Ti2NiB3 (Cmcm) | r²SCAN | atomic volume 9.4 Å³ per atom
Cu2Fe2S5W (#2) | r2SCAN+rVV10 | atomic volume 17.1 Å³ per atom
LaAl3Te6 (P2) | r2SCAN+rVV10 | atomic volume 33.4 Å³ per atom
F2NbSe (#2) | r2SCAN+rVV10 | atomic volume 19.2 Å³ per atom
RuIr2O7 (C2221) | r2SCAN+rVV10 | atomic volume 10.4 Å³ per atom
HgCdSi2P4 (I-4) | r2SCAN+rVV10 | atomic volume 21.0 Å³ per atom
CrHfO5 (#18) | r2SCAN+rVV10 | atomic volume 12.4 Å³ per atom
HgK2Sn (#63) | r2SCAN+rVV10 | atomic volume 36.5 Å³ per atom
BPdZr (#164) | r²SCAN | atomic volume 14.1 Å³ per atom
Al6CrTi17 (#38) | r²SCAN | atomic volume 16.6 Å³ per atom
PbAlO(BO3) (Pnma) | r2SCAN+U+rVV10 | atomic volume 11.4 Å³ per atom; vs experiment: volume = 11.33 Å³/atom (diffraction)
As2Ge2Te5 (#164) | vdW-DF3-opt2 | atomic volume 27.9 Å³ per atom
CoCuF7Sc (#14) | r2SCAN+U | atomic volume 12.3 Å³ per atom
S4Sb3 (#164) | r2SCAN+rVV10 | atomic volume 24.8 Å³ per atom
BaO (F-43m) | r²SCAN | atomic volume 26.0 Å³ per atom
P3O7 (Pnma) | r²SCAN | atomic volume 12.5 Å³ per atom